Calculated properties

[MS1] Pt2Si3 (P6_3/mmc), +1% equibiaxial strain in (10-10): N(E) within ~0.2 eV of E_F = 0.278 states/eV per atom, total energy per atom referenced to zero strain = 2.606 meV per atom, ⟨σ_∥⟩ (tension positive) = 2.651 GPa
[r2SCAN+rVV10] NbMoTe4 (Amm2), -0.8% uniaxial deformation along [100]: mean atomic volume = 26.4 Å³/atom
[MACE-MPA-0 (machine-learned potential)] HfCr6P4 (P-6m2): ΔE_f = -0.60 eV/atom
[PBEsol] TaNiGe (P4/nmm): mean atomic volume = 14.0 Å³/atom
[HSE06] CuGa2Te4 (I-42m), started as I-42m: ΔE_f = -0.32 eV/atom
[HSE06+D3] Al6Te2Se3S (P3m1), +2% equibiaxial strain in (0001): theoretical E_gap = 1.74 eV
[HISS] Au4Ni (I4/mmm): N(E) within ~0.2 eV of E_F = 0.258 states/eV per atom
[r2SCAN] ordered Sn0.5Ge0.125Si0.375 (Cm), (001)-plane biaxial strain: +1.6%, cell clamped out of plane: mean nearest-neighbor separation = 2.525 Å, minimum first-shell coordination distance d_min of Si = 2.384 Å, longest Si bond length in the first coordination shell = 2.713 Å
[TM] BaIr2Ga5 (Immm), shear strain of +4.5% between the [001] and [100] directions: N(E) within ~0.2 eV of E_F = 0.430 states/eV per atom
[PBEsol] Ta4AuC2Bi (P-6m2): N(E) within ~0.2 eV of E_F = 0.400 states/eV per atom
[r2SCAN] Cs2Ca2AsSb (P4mm): C33 = 29.89 GPa, C44 = 5.81 GPa, Poisson's ratio from the Hill-averaged bulk and shear moduli = 0.278, polycrystalline longitudinal elastic wave velocity v_l = 2.996 km/s, polycrystalline shear wave velocity = 1.661 km/s, Debye temperature from elastic constants = 160.3 K
[HSE06+D3(BJ)] C10H8I2N2Pt (C2/c), external pressure of 2 GPa (remark: doubtful): average electron effective mass = 2.36 m₀
[PBEsol] Ca2Zn4AlGa3 (C222): Debye temperature from elastic constants = 337.2 K
[AM05] Sr4Sb2Se (I4/mmm): mean atomic volume = 38.1 Å³/atom
[r2SCAN+D3(BJ)] SnPt3S4Se4 (P3m1), external pressure of 2 GPa: mean atomic volume = 19.9 Å³/atom
[WC] L12 TiAl3 (Pm-3m), -0.75% equibiaxial strain in (001): R(589 nm) = 52.06 %, n(589 nm) = 3.299, k (589 nm) = 3.007, n(193 nm) = 0.741, k (193 nm) = 3.154
[SCAN+rVV10] LiLaPt2Al2 (P-3m1): ΔE_f = -1.21 eV/atom
[r2SCAN] MgCdHg2S4 (P3m1): mean atomic volume = 25.1 Å³/atom
[HSE06+D3] Cl (Cmce), at 1.5 GPa: longest Cl bond length in the first coordination shell = 1.970 Å, change in cell volume = -17.54 %
[HSE06] In2Al2BP5 (Cm), -1.2% equibiaxial strain in (010): cell parameter a = 12.47 Å, b lattice parameter = 3.845 Å, length of lattice vector c = 9.393 Å, density ρ = 3.753 g/cm³, mean nearest-neighbor separation = 2.239 Å, minimum first-shell coordination distance d_min of B = 1.965 Å
[HSEsol] C12H12S4 (C2/m), external pressure of 4.5 GPa: theoretical min. direct gap = 2.682 eV
[r2SCAN] Gd2C (R-3m), -1% uniaxial deformation along [0001]: net magnetization = 5.18 μB per atom [observed: unstrained Gd2C (anti-CdCl2-type layered rhombohedral, R-3m): saturation moment per atom 5.2 μB (single crystal, 2 K, vibrating sample magnetometry)]
[HSE06] LaCoIr (Imma), at 20 GPa: frequency of the lowest Γ-point optical mode (negative values denote imaginary frequencies) = 68.84 cm^-1
[HSE06] MnFe3Co2Pd4 (Pmm2): net magnetization = 1.94 μB per atom
[HSE06] ZrCo3Ge2Si2 (Pm): theoretical E_gap = 0.00 eV
[r2SCAN] BaMnCO3F2 (P6_3/m), spin-polarized, FM: net magnetization = 0.62 μB per atom
[HSE06] SiN2 (Pa-3), -2.4% biaxial strain in the (001) plane: density ρ = 4.491 g/cm³, mean nearest-neighbor separation = 1.575 Å, minimum first-shell coordination distance d_min of N = 1.442 Å, longest N bond length in the first coordination shell = 1.442 Å, out-of-plane strain ε_⊥ for the (001) orientation = 0.905 %
[r2SCAN] V2CuZn (Ama2): ΔE_f = 0.14 eV/atom
[HSE06] MgCd2Hg2Se5 (C2): theoretical E_gap = 1.09 eV
[v2-sregTM] ordered TaGa0.75Al0.25 (Pmm2), +1.5% uniaxial deformation along [001]: N(E) within ~0.2 eV of E_F = 0.240 states/eV per atom
[MACE-MPA-0 (machine-learned potential)] Ti3Ni4 (R-3), external pressure of 12 GPa: mean atomic volume = 12.3 Å³/atom [observed: Ti3Ni4 (R-3) at ambient pressure: volume 13.23 Å³/atom (diffraction)]
[CHGNet 0.3.0 (machine-learned potential)] hcp Pt (P63/mmc): shear modulus (VRH average) = 23.71 GPa, Hill-averaged Young's modulus = 68.71 GPa, energy relative to the face-centred cubic (fcc) structure = 4.28 meV per atom, Poisson's ratio from the Hill-averaged bulk and shear moduli = 0.449 [observed: Pt (Fm-3m): shear modulus 62 GPa, Poisson's ratio 0.39; Pt (fcc, Fm-3m): Young's modulus 170 GPa (293 K)]